DFT results

1. A-site-ordered spinel CuGaCr4S8: r2SCAN (remark: not the ground state) lattice constant a 9.951 Å; vs observed: a = 9.907 Å (cubic breathing pyrochlore (A-site ordered spinel), 35 K, powder XRD)
2. KTlS [No. 11]: HSE06 lattice constant a 6.177 Å, unit-cell edge length b 4.569 Å, c-axis length 7.558 Å
3. La2YLu3O9 [No. 156]: HSE06 lattice constant a 3.713 Å, c-axis length 17.70 Å
4. TaVPt6 [No. 123], substitutional hafnium on the vanadium site, 1/4 substitution: r2SCAN lattice constant a 3.960 Å, c-axis length 7.898 Å, average of the 12 shortest interatomic distances from the doping site 2.820 Å, volume change per atom 0.987 %
5. Mg2Mo3O8 [P63mc]: r2SCAN (remark: doubtful: a label or description may not fit the structure that was computed) lattice constant a 5.751 Å, c-axis length 10.34 Å; vs observed: a = 5.763, c = 9.877 Å (293 K, diffraction)
6. Mo2Ga2C [No. 194], substitutional silicon on the molybdenum site, 1/16 substitution: r2SCAN lattice constant a 3.041 Å, c-axis length 17.95 Å, average of the 3 shortest interatomic distances from the doping site 2.008 Å, volume change per atom -0.274 %
7. ScZr2N3 [No. 164]: r2SCAN lattice constant a 3.223 Å, c-axis length 7.887 Å, D_calc 6.304 g/cm³, mean NN distance 2.275 Å, shortest interatomic distance 2.270 Å
8. YCu2BiO2Se2 [No. 99], substitutional phosphorus on the selenium site (site 1 of 2), 1/8 substitution: r2SCAN lattice constant a 3.880 Å, c-axis length 8.916 Å, average of the 4 shortest interatomic distances from the doping site 2.299 Å, volume change per atom -0.152 %
9. Sr3SiO5 [P4/ncc], Ir substituting for Sr (6-fold site), 1 in 12: HSE06 lattice constant a 6.923 Å, c-axis length 10.86 Å, average of the 6 shortest interatomic distances from the doping site 2.384 Å, volume change per atom -2.119 %
10. CoV2S4 [No. 12]: PBEsol lattice constant a 11.73 Å, unit-cell edge length b 3.178 Å, c-axis length 5.698 Å, D_calc 5.017 g/cm³, mean NN distance 2.269 Å, lattice angle β of the conventional cell 115.7 °
11. SrMg6Zn4 [No. 187], substitutional lead on the magnesium site (12-fold site), 1/18 substitution: r2SCAN lattice constant a 7.770 Å, c-axis length 4.508 Å, average of the 12 shortest interatomic distances from the doping site 3.176 Å, volume change per atom 0.907 %
12. Mg2Sc3GaO8 [No. 8], substitutional chlorine on the oxygen site (site 5 of 8), 1/16 substitution: r2SCAN lattice constant a 17.68 Å, unit-cell edge length b 3.372 Å, c-axis length 5.812 Å, average of the 4 shortest interatomic distances from the doping site 2.495 Å, volume change per atom 5.465 %
13. CrPt6Au [No. 123], substitutional zinc on the platinum site (next to 4 Au and 8 Pt), 1/24 substitution: r2SCAN lattice constant a 3.922 Å, c-axis length 7.920 Å, average of the 12 shortest interatomic distances from the doping site 2.804 Å, volume change per atom -0.286 %
14. KNaLaTaO5 [No. 129], substitutional titanium on the tantalum site, 1/4 substitution: HSE06 lattice constant a 5.776 Å, c-axis length 8.351 Å, average of the 5 shortest interatomic distances from the doping site 1.887 Å, volume change per atom -0.467 %
15. In6Sn [No. 148], substitutional aluminum on the tin site, 1/5 substitution: PBEsol lattice constant a 14.00 Å, c-axis length 3.184 Å, average of the 8 shortest interatomic distances from the doping site 3.020 Å, volume change per atom -1.069 %
16. Pt2Al3 [No. 164]: r2SCAN lattice constant a 4.213 Å, c-axis length 5.186 Å; vs observed: a = 4.208, c = 5.172 Å (Ni2Al3 type)